DFT results

Task: estimate the HSE06@PBE result for MgIr2O4 [Fd-3m] (+3% biaxial strain parallel to (001), zero out-of-plane strain).
Answer: computed bandgap 2.40 eV

Task: estimate the HSE06@PBE result for NaO [P-62m].
Answer: computed bandgap 3.96 eV

Q: What does BLYP give for VTaO4 [Cmmm]?
A: The computed bandgap is 0.00 eV.

Task: estimate the GW (G0W0@PBE) result for rutile GeO2 [P42/mnm] (+3.38% shear strain between [110] and [001]).
Answer: computed bandgap 3.63 eV
Experiment gives unstrained GeO2 (rutile, P42/mnm) a band gap of 4.6 eV (single crystal, spectroscopic ellipsometry).

Task: estimate the r²SCAN0 result for cubic SrTiO3 [Pm-3m] (uniaxial strain ε = +0.5% along [001]).
Answer: computed bandgap 4.26 eV
As measured, unstrained SrTiO3 (Pm-3m) has a band gap of 3.2 eV (298 K).

Q: What does HSE06@PBE give for GeSi3O8 [C2/m] (+2% biaxial strain parallel to (100), zero out-of-plane strain)?
A: The computed bandgap is 5.28 eV.

Task: estimate the GFN1-xTB (tight binding) result for a sheet of WMoS2Se2.
Answer: computed bandgap 1.70 eV

Task: estimate the PW91 result for a sheet of LiFeI4.
Answer: computed bandgap 0.00 eV

Task: estimate the PBEsol result for ThCo3 [R-3m].
Answer: computed bandgap 0.00 eV

Task: estimate the HSE06@PBE result for a sheet of SnBiSbSe4.
Answer: computed bandgap 0.80 eV

Task: estimate the PBEsol result for LiC [P-6m2].
Answer: computed bandgap 0.00 eV

Task: estimate the revTPSS result for MgZnO2 [R-3m].
Answer: computed bandgap 2.62 eV
Measurements on MgZnO2 (alloy, P63mc) find a band gap of 4.5 eV (film).

Q: What does HSE06 give for ZnGaAlSe4 [I-4]?
A: The computed bandgap is 3.00 eV.

Task: estimate the HSE06 result for GeSiO4 [Cmmm] (keeping the SnSiO4 lattice).
Answer: computed bandgap 2.94 eV

Q: What does GW (G0W0@PBE) give for ZnSe?
A: The computed bandgap is 2.37 eV.
In experiments on ZnSe (F-43m), the band gap is 2.8 eV (cubic).

Task: estimate the PBE result for PbO [Pmn21] (keeping the SnO lattice).
Answer: computed bandgap 1.57 eV
Experimentally, unstrained PbO (phase not stated) has a band gap of 2.76 eV.